Calculated properties

According to HSEsol, GeBiSbTe4 [P2/m] (under biaxial strain of +3% in the (100) plane) (remark: doubtful: the step to a band edge, which was taken from another method's bands, may not hold here) has a computed band gap of 0.00 eV. When unstrained GeBiSbTe4 (trigonal, R-3m) is measured, the band gap is 0.2 eV.
At the DFT-r2SCAN level, Ti3MoSi2C6 [C2] (under biaxial strain of -1% in the (001) plane) shows a lattice constant a of 10.14 Å, a lattice constant b of 4.531 Å, a lattice constant c of 6.604 Å, a density of 4.224 g/cm³, a mean distance to the nearest neighbour of 1.938 Å and a shortest distance from Mo to its first shell of neighbours of 1.985 Å.
At the B3LYP level, Sn2Si5Ge7 [Imm2] (Imm2 ordering, 43% unlike pairs) shows a computed smallest direct gap of 1.407 eV.
According to DFT (LDA), ScCuSTe [Pmm2] (-1% uniaxial strain along [001]) has a computed band gap of 0.00 eV.
According to DFT-PBE, Cu3Sn [Pmmn] has a lattice constant a of 4.335 Å, a lattice constant b of 5.496 Å, a lattice constant c of 4.914 Å, a density of 8.775 g/cm³, a mean distance to the nearest neighbour of 2.642 Å and a shortest distance from Sn to its first shell of neighbours of 2.744 Å. As measured, it has a = 4.32, b = 5.49, c = 4.74 Å (diffraction, on the paper's own axes) and a density of 8.9 g/cm³ (orthorhombic Cu3Ti type).
At the GLLB-SC level, cubic CsPbBr3 [Pm-3m] (-0.8% uniaxial strain along [111]) shows a mean electron effective mass of 0.25 m_e.
According to DFT-PBEsol, ordered KCd0.5Zn0.5Bi [P-6m2] has a volume of 34.7 Å³/atom.
At the DFT-r2SCAN level, Li2TaNbO6 [R-3] shows a hole mass (harmonic mean over directions) of 1.722 m_e.
According to DFT-PBEsol, ordered Hf0.5Zr0.5N [P-6m2] (using the HfTiN2 cell parameters) has a density of states at the Fermi level of 0.239 states/eV per atom.
According to DFT-PBEsol, SnGeSiO6 [P2] has a mean electron effective mass of 0.47 m_e.
According to DFT-HSE06, Ga2InBAs4 [Pm] (under biaxial strain of +3.6% in the (001) plane) (remark: doubtful: the step to a band edge, which was taken from another method's bands, may not hold here) has a computed smallest direct gap of 0.383 eV.
According to PET-OMat-S (machine-learned potential), Si7Ge [P-43m] has a volume of 20.8 Å³/atom.
According to DFT-PBE, GdInPb [P63/mmc] has a largest spin moment on one atom of 6.775 μB.
According to DFT-r2SCAN, ordered ZnS0.4Se0.4Te0.2 [I-4m2] has a computed smallest direct gap of 1.528 eV.
According to PET-OMat-S (machine-learned potential), intermetallic MoPb2 [P6_222] has a shear modulus (Hill average) of 33.85 GPa, a Young's modulus (Hill average) of 90.48 GPa, an elastic constant C11 of 118.0 GPa, an elastic constant C12 of 58.42 GPa, an elastic constant C13 of 83.48 GPa and an elastic constant C33 of 179.2 GPa.
According to GFN1-xTB (tight binding), W3MoSe8 [Pmm2] (+1.6% uniaxial strain along [100]) has a volume of 19.3 Å³/atom.
At the DFT-PBE level, Cd2OTe [P3m1] (under an applied pressure of 1 GPa) shows a change in volume of -2.109 %.
At the PET-OMat-S (machine-learned potential) level, a sheet of TaTe2 shows a mean in-plane Young's modulus of the sheet of 40.18 N/m.
At the DFT-PBEsol level, intermetallic MnNi4 [I4/mmm] shows a net magnetic moment of 1.12 μB/atom. As measured, Ni0.8Mn0.2 (alloy) has a saturation moment per atom of 0.43 μB (96 K, at elevated temperature, not extrapolated to 0 K, magnetization).
According to GFN1-xTB (tight binding), BAl6PAs6 [Imm2] has a volume of 20.3 Å³/atom.
According to PBE+U, thulium nickel aluminum oxide (TmNi3Al4O12) [Im-3] has a volume of 9.2 Å³/atom.
At the DFT-PBE level, ordered Hf0.5Zr0.5GeS4 [P2] shows a mean distance from the S site to its 3 nearest neighbours of 2.641 Å.
At the DFT-PBE level, Cu5S4Se [R3m] shows a density of 4.752 g/cm³, a mean distance to the nearest neighbour of 2.264 Å, a lattice constant a of 3.696 Å, a lattice constant c of 46.51 Å and a mean distance from the Cu site to its 4 nearest neighbours of 2.287 Å.
At the HSE03 level, H4CuO2Cl2 [C2/m] (remark: not the ground state) shows a computed band gap of 2.78 eV.
At the PET-OMat-S+D3(BJ) (machine-learned potential) level, GeS2 [Ibam] (under biaxial strain of +1.2% in the (001) plane) (remark: doubtful: it relaxed to a cell whose proportions differ from the given one's by over 8%) shows an energy relative to the unstrained cell of 0.592 meV/atom and a mean in-plane stress, positive in tension of 0.281 GPa.
According to DFT-PBEsol, ordered Mg0.5Cd0.5Se0.5Te0.5 [P3m1] has an elastic constant C33 of 71.23 GPa, an elastic constant C44 of 10.86 GPa, a Poisson's ratio (Hill average) of 0.365, a longitudinal speed of sound in a polycrystal of 3.603 km/s, a transverse speed of sound in a polycrystal of 1.659 km/s and an elastic Debye temperature of 178.1 K.
According to LAK, bismuth selenide (Bi2Se3) [R-3m] (remark: doubtful: it includes the strain energy of another functional's geometry) has a formation energy of 0.27 eV/atom. In the lab, Bi2Se3 (R-3m) shows a formation enthalpy of -145.5 kJ/mol, or -0.3016 eV/atom (298.15 K, selected average of experimental determinations).
At the PBE0@PBE level, tin tungsten oxide (SnWO5) [Pmn2_1] (under an applied pressure of 3 GPa) shows a computed smallest direct gap of 3.619 eV.
According to PET-MAD-S 1.6 (machine-learned potential), an atomically thin sheet of Mo3S5Te (biaxial in-plane strain ε = +1%) has an energy relative to the unstrained cell of 2.719 meV/atom and a mean in-plane stress, positive in tension of 1.382 N/m.
According to rev-vdW-DF2, SiGe2C [P3m1] has a volume of 16.8 Å³/atom.
According to DFT-PBEsol, Sb3InO4Se2 [Amm2] (under an applied pressure of 4 GPa) has a lattice constant a of 5.187 Å, a lattice constant b of 5.189 Å, a lattice constant c of 11.72 Å, a density of 7.390 g/cm³, a mean distance to the nearest neighbour of 2.328 Å and a shortest distance from O to its first shell of neighbours of 2.138 Å.
According to DFT-PBE, SrGaSO2 [P4/mmm] has a density of states within about 0.2 eV of the Fermi level of 0.958 states/eV per atom.